{"formula": "perovskite HoCoO3", "xc": "r2SCAN+U", "average volume per atom [Å³/atom]": 10, "expt.": "volume 10.27 Å³/atom (diffraction)"}
{"formula": "Cs2LiCuF6", "sg": "P-3m1", "xc": "DFT-r2SCAN", "average volume per atom [Å³/atom]": 17}
{"formula": "Cs2RbCdF5", "sg": "Immm, orthorhombic", "xc": "DFT-r2SCAN", "average volume per atom [Å³/atom]": 22}
{"formula": "Cu9V4O18Cl2", "sg": "P-1, triclinic", "xc": "DFT-r2SCAN", "average volume per atom [Å³/atom]": 13, "expt.": "volume 13.40 Å³/atom (diffraction)"}
{"formula": "La2Ni3CuGe4", "sg": "P-4m2, tetragonal", "xc": "DFT-r2SCAN", "average volume per atom [Å³/atom]": 17}
{"formula": "Ni2GeSe3", "sg": "Imm2, orthorhombic", "xc": "DFT-r2SCAN", "average volume per atom [Å³/atom]": 20}
{"formula": "Ag2O(SeO4)", "sg": "Pnnm, orthorhombic", "xc": "DFT-r2SCAN", "average volume per atom [Å³/atom]": 17}
{"formula": "RbK3Sb2O5", "sg": "Cm", "xc": "DFT-r2SCAN", "average volume per atom [Å³/atom]": 22}
{"formula": "MgTiIrCu", "sg": "F-43m, cubic", "xc": "DFT-r2SCAN", "average volume per atom [Å³/atom]": 15}
{"formula": "LiAgAl2Te4", "sg": "I-4, tetragonal", "xc": "r2SCAN+rVV10", "average volume per atom [Å³/atom]": 30}
{"formula": "Ti3Ni7", "sg": "C2/m, monoclinic", "xc": "DFT-r2SCAN", "average volume per atom [Å³/atom]": 12}
{"formula": "Ca2Cu3P4", "sg": "Ibam, orthorhombic", "xc": "DFT-r2SCAN", "average volume per atom [Å³/atom]": 17}
{"formula": "Cr5B3", "sg": "I4/mcm, tetragonal", "xc": "DFT-r2SCAN", "average volume per atom [Å³/atom]": 9, "expt.": "volume 9.18 Å³/atom (diffraction)"}
{"formula": "Li2NiBr4", "sg": "Cmmm, orthorhombic", "xc": "r2SCAN+U", "average volume per atom [Å³/atom]": 23}
{"formula": "KSc5Se8", "sg": "C2/m, monoclinic", "xc": "r2SCAN+rVV10", "average volume per atom [Å³/atom]": 25}
{"formula": "BaCuF4", "sg": "I4/mcm, tetragonal", "xc": "r2SCAN+U", "average volume per atom [Å³/atom]": 16, "expt.": "BaCuF4 (Cmc21): volume 14.46 Å³/atom (diffraction)"}
{"formula": "Ca2Pt4Sn3Bi", "sg": "P-4m2, tetragonal", "xc": "DFT-r2SCAN", "average volume per atom [Å³/atom]": 23}
{"formula": "UHfSe4", "sg": "C2/m, monoclinic", "xc": "r2SCAN+rVV10", "average volume per atom [Å³/atom]": 28}
{"formula": "CsBaAu3H6", "sg": "R3, rhombohedral", "xc": "DFT-r2SCAN", "average volume per atom [Å³/atom]": 23}
{"formula": "C7H6BNO2", "sg": "P21/c, monoclinic", "xc": "r2SCAN+rVV10", "average volume per atom [Å³/atom]": 10}
{"formula": "Y2Hf3Ge4", "sg": "P41212, tetragonal", "xc": "DFT-r2SCAN", "average volume per atom [Å³/atom]": 20}
{"formula": "CdHCl", "sg": "P21/c, monoclinic", "xc": "DFT-r2SCAN", "average volume per atom [Å³/atom]": 21}
{"formula": "Na2InSbCl6", "sg": "R3, rhombohedral", "xc": "r2SCAN+rVV10", "average volume per atom [Å³/atom]": 28}
{"formula": "Rb2GdDyO4", "sg": "P-3m1, trigonal", "xc": "DFT-r2SCAN", "average volume per atom [Å³/atom]": 17}